Calculated properties

HSE06 run on NbLaMg2O6 in #146 finished: computed min. direct gap = 5.384 eV
HSE06 run on Mg3BN3 in P4/mmm, +3% biaxial strain in the (001) plane, other dimensions held finished: computed min. direct gap = 1.408 eV, E_strained − E_unstrained = 16.88 meV atom⁻¹, average in-plane normal stress (+ tensile, − compressive) = 7.855 GPa
HSE06 run on half-Heusler SnRhTa finished: computed min. direct gap = 2.084 eV
HSE06 run on calcium thioaluminate in #97 finished: computed min. direct gap = 4.788 eV [measured: CaAl2S4 (Fddd): band gap = 4.83 eV (single crystal, 13 K, optical absorption)]
HSEsol run on Sc3Al2N5 in Immm finished: computed min. direct gap = 2.162 eV
TASK run on α-tin selenide in #62, +2.25% [010]/[100] shear strain (remark: doubtful: the cell may not be fully relaxed) finished: computed min. direct gap = 1.774 eV [measured: unstrained SnSe (orthorhombic layered, Pnma): smallest direct gap = 1.06 eV (single crystal, 300 K, spectroscopic ellipsometry)]
HSE06 run on In2BiRbI6 in #146 finished: computed min. direct gap = 2.624 eV, shear modulus (VRH average) = 1.88 GPa, isotropic Young's modulus in the Voigt–Reuss–Hill (VRH) scheme = 5.31 GPa, single-crystal elastic constant C11 = 12.03 GPa, single-crystal elastic constant C12 = 9.96 GPa, single-crystal elastic constant C13 = 8.03 GPa
B3LYP run on pseudobrookite-type aluminum titanate finished: computed min. direct gap = 5.267 eV
MVS run on CN2OS2 in P212121, at 1 GPa finished: computed min. direct gap = 2.807 eV
DD-r2SCANH run on SiBr2Cl in #12 finished: computed min. direct gap = 7.332 eV
HSE06 run on SnS in Cmc21, -4.5% biaxial strain in the (001) plane finished: computed min. direct gap = 1.742 eV [measured: unstrained SnS (orthorhombic puckered-layer (Pmcn), Pnma): smallest direct gap = 1.28 eV (300 K, polarized reflection/transmission)]
HSE06 run on CdRb2Br4 in #139 finished: computed min. direct gap = 3.884 eV, shear modulus (VRH average) = 6.63 GPa, isotropic Young's modulus in the Voigt–Reuss–Hill (VRH) scheme = 17.49 GPa, single-crystal elastic constant C11 = 30.35 GPa, single-crystal elastic constant C12 = 5.99 GPa, single-crystal elastic constant C13 = 10.74 GPa
mTASK run on PbAt2 in P63mc, +1.2% uniaxial strain along [11-20] finished: computed min. direct gap = 2.965 eV
r2SCANh run on ZrIn2F6 in #164, -1.2% isotropic strain within the (0001) plane finished: computed min. direct gap = 4.481 eV
PBEsol run on ZnAgKSeS in #2 (remark: doubtful: it relaxed to a cell whose proportions differ from the given one's by over 8%) finished: computed min. direct gap = 1.518 eV
MS-PBEl run on ordered PbS0.5Se0.25Te0.25 in #99, uniaxial strain ε = +1.5% along [100] finished: computed min. direct gap = 0.701 eV
r2SCAN run on CdLiNaO2 in #12, (001) in-plane biaxial strain of +2.25%, no out-of-plane cell relaxation finished: computed min. direct gap = 1.454 eV
PBEsol run on PdNa2ClBr3 in #38 finished: computed min. direct gap = 0.812 eV
HSE06 run on InBa2PO6 in #225, +0.75% isotropic strain within the (001) plane finished: computed min. direct gap = 2.192 eV, E_strained − E_unstrained = 1.176 meV atom⁻¹, average in-plane normal stress (+ tensile, − compressive) = 2.025 GPa
DD-r2SCANH run on N2S3O in #9, pressurized to 2 GPa finished: computed min. direct gap = 3.939 eV
evGW0@r2SCAN run on MgBaO2 in #129 finished: computed min. direct gap = 4.758 eV
HSE12 run on Hg5CdTe6 in #156, uniaxial strain ε = +1.6% along [0001] finished: computed min. direct gap = 0.283 eV
LDA run on AsTeCl in #186, lattice fixed to that of AsSeCl finished: computed min. direct gap = 1.094 eV
DD-PBE0 run on WCdCa2O6 in #87, pressurized to 6 GPa finished: computed min. direct gap = 4.801 eV
B1WC run on PdLi2O3 in #12 finished: computed min. direct gap = 3.169 eV [measured: band gap = 2.29 eV (UV-vis diffuse reflectance)]
HSE06 run on Cu2ZnZrS2Te2 in Fmm2, at 4 GPa finished: computed min. direct gap = 1.869 eV
HSE06 run on t-hafnium oxide, (100) in-plane biaxial strain of +2.4%, no out-of-plane cell relaxation finished: computed min. direct gap = 6.359 eV, E_strained − E_unstrained = 14.35 meV atom⁻¹, average in-plane normal stress (+ tensile, − compressive) = 8.609 GPa [measured: unstrained HfO2 (monoclinic, P21/c): smallest direct gap = 5.61 eV (powder, 300 K, diffuse reflectance)]
HISS run on Ga2ZnSiO6 in #164, lattice fixed to that of ZnGa2GeO6 finished: computed min. direct gap = 3.013 eV
HSEsol run on CaZr2TeO8 in Cmmm, +3% biaxial strain in the (001) plane, other dimensions held finished: computed min. direct gap = 4.051 eV, E_strained − E_unstrained = 27.78 meV atom⁻¹, average in-plane normal stress (+ tensile, − compressive) = 11.06 GPa
PBEsol run on NbAg2AsO6 in #2 finished: computed min. direct gap = 1.884 eV
RS-DDH run on IrTaGe in #216, lattice fixed to that of TaIrSi finished: computed min. direct gap = 2.020 eV
GW (G0W0 from r2SCAN) run on Cd2K2OSe2 in #12 finished: computed min. direct gap = 2.615 eV